Computed values

With r²SCAN, we obtain for Nb3VAu2 (space group P1) an atomic volume of 17 Å³ per atom.
Calculations on trigonal Se (space group P3121) (-3% biaxial strain in the (10-10) plane, other dimensions held) with PET-OMat-S+D3(BJ) (machine-learned potential) yield a strain energy E_s of 10.66 meV atom⁻¹ and an average in-plane stress (tensile positive) of -2.429 GPa.
With LDA, we obtain for zinc-blende MgTe an atomic volume of 32 Å³ per atom. In experiments on MgTe (P63mc), the volume is 33.00 Å³/atom (diffraction).
Calculations on Nb3Ru (space group Pm-3n) with rSCAN yield a density of states N(E) averaged over approximately E_F ± 0.2 eV of 0.665 states/eV per atom.
Calculations on PtRh2Zn (space group Cmmm) with SCAN+rVV10 (remark: doubtful: it includes the strain energy of another functional's geometry) yield an E_form of -0.2 eV/atom.
Calculations on ZnCd4S2Se3 (space group R3m) (-2% biaxial strain in the (0001) plane) with r²SCAN (remark: without LO-TO splitting) yield a highest Γ-point phonon frequency of 302 cm⁻¹.
With SCC-DFTB (tight binding), we obtain for hcp Ag (+6.75% shear strain between [0001] and [11-20]) a density of states N(E) averaged over approximately E_F ± 0.2 eV of 0.346 states/eV per atom, a mean Fermi speed of 11.23 10⁵ m/s, a strain energy E_s of 3.196 meV atom⁻¹ and a σ_shear of 0.789 GPa.
Calculations on Sc4Au3In (space group R-3m) (at 4.5 GPa) with PBEsol yield a density of states N(E) averaged over approximately E_F ± 0.2 eV of 0.798 states/eV per atom.
Calculations on In3Ga5P8 (space group P3m1) with r²SCAN yield an effective mass of electrons of 0.19 m_0.
With WC, we obtain for CaPtAl (space group P4/nmm) a density of states N(E) averaged over approximately E_F ± 0.2 eV of 0.522 states/eV per atom.
Calculations on WMo2Ta (space group P4/mmm) (on the lattice of WMo2Cr) with r²SCAN yield a density of states N(E) averaged over approximately E_F ± 0.2 eV of 0.409 states/eV per atom and a mean Fermi speed of 8.233 10⁵ m/s.
Calculations on MgZnCd2Te4 (space group Cm) (+3% biaxial strain in the (010) plane) with LDA yield an atomic volume of 32 Å³ per atom.
Calculations on YRhAu2 (space group P4/mmm) with PBEsol yield a density of states N(E) averaged over approximately E_F ± 0.2 eV of 0.141 states/eV per atom, a VRH shear modulus G of 51.28 GPa, a VRH Young's modulus of 138.3 GPa, an elastic stiffness coefficient c11 of 220.7 GPa, an elastic stiffness coefficient c12 of 102.0 GPa and an elastic stiffness coefficient c13 of 129.6 GPa.
With SevenNet-l3i5 (machine-learned potential), we obtain for NaBiF4 (space group P4/mmm) a bulk modulus of 58 GPa.
With SCAN, we obtain for Si7C (space group Pmm2) (+1.2% uniaxial strain along [010]) an atomic volume of 17 Å³ per atom.
With HSE06, we obtain for Ti6AgSn (space group P-6m2) (remark: doubtful: the average over energy may be far from the value at the Fermi level itself, and can even change the other way) a density of states N(E) averaged over approximately E_F ± 0.2 eV of 0.698 states/eV per atom.
Calculations on TiTa (space group P4/mmm) with PBEsol yield an E_form of 0.1 eV/atom.
Calculations on CsH (space group R3m) with TPSS yield a calculated minimum direct energy gap of 2.934 eV. When CsH (Fm-3m) is measured, the band gap is 4.4 eV (at zero pressure).
With LDA, we obtain for MoNiSi2 (space group P4/nmm) (remark: doubtful: it includes the strain energy of another functional's geometry) an E_form of -0.6 eV/atom.
Calculations on LiZn2GaMg (space group I-4m2) with HSE06 yield a density of states N(E) averaged over approximately E_F ± 0.2 eV of 0.385 states/eV per atom.
With r²SCAN, we obtain for W2AlC (space group P63/mmc) (-2.25% biaxial strain in the (10-10) plane, other dimensions held) a wavenumber of the lowest-lying optical phonon at the Brillouin zone centre (negative if imaginary) of 63.96 cm⁻¹.
Calculations on SiGe4C (space group P3m1) (+1.5% uniaxial strain along [1-100]) with PET-MAD-S 1.6 (machine-learned potential) yield an atomic volume of 19 Å³ per atom.
With HSE06, we obtain for LiKSO4 (space group I-4) an atomic volume of 16 Å³ per atom. When LiKSO4 (P63) is measured, the volume is 14.12 Å³/atom (diffraction).
Calculations on InAlPAs (space group R3m) (+2% biaxial strain in the (0001) plane) with PBEsol on HSE06 bands + spin-orbit coupling yield an electron mobility (directional average, 300 K) of 2605 cm²/(V s), a mean electron mobility in the plane of strain at 300 K of 2798 cm²/(V s), an out-of-plane electron mobility at 300 K under in-plane strain of 2219 cm²/(V s), a 300 K hole mobility μ_p, avg. over crystal directions of 137.6 cm²/(V s) and an average hole drift mobility in the plane of strain at 300 K of 67.84 cm²/(V s).
With MACE-MPA-0 (machine-learned potential), we obtain for BaIrSnO6 (space group P312) (remark: not the ground state) an elastic stiffness coefficient c44 of 26.41 GPa, a Poisson's ratio (Voigt–Reuss–Hill average) of 0.344, an isotropic aggregate V_P of 4.287 km/s, a speed of sound (shear waves, polycrystal) of 2.093 km/s and a θ_D from elastic constants of 275.0 K.
Calculations on GaAl3BAs5 (space group R3m) (+1.5% biaxial strain in the (0001) plane) with HSE06 yield a wavenumber of the lowest-lying optical phonon at the Brillouin zone centre (negative if imaginary) of 51.25 cm⁻¹.
Calculations on ScNbC2 (space group R-3m) (on the lattice of TiNbC2) with MS2 yield a density of states N(E) averaged over approximately E_F ± 0.2 eV of 0.138 states/eV per atom.
With HSE06, we obtain for Mg2RuGa (space group P63/mmc) (remark: doubtful: it includes the strain energy of another functional's geometry) an E_form of -0.2 eV/atom.
Calculations on CdAlSbSe (space group R3m) with PBEsol yield an E_form of -0.4 eV/atom.
Calculations on HfTaN (space group P3m1) with PBEsol yield a bulk resistivity × MFP, directional mean of 24.81 10⁻¹⁶ Ω m², a bulk resistivity × MFP, basal plane of 28.03 10⁻¹⁶ Ω m², a bulk resistivity × MFP, c direction of 20.18 10⁻¹⁶ Ω m², a Poisson's ratio (Voigt–Reuss–Hill average) of 0.272, an isotropic aggregate V_P of 5.330 km/s and a speed of sound (shear waves, polycrystal) of 2.985 km/s.
Calculations on In3Al3NP5 (space group P3m1) (at 1.5 GPa) with PET-OMat-S (machine-learned potential) yield an atomic volume of 21 Å³ per atom.
With vdW-DF3-opt2, we obtain for Zr3In3Al2 (space group P-62m) (on the lattice of Ti3In3Al2) a density of states N(E) averaged over approximately E_F ± 0.2 eV of 0.616 states/eV per atom.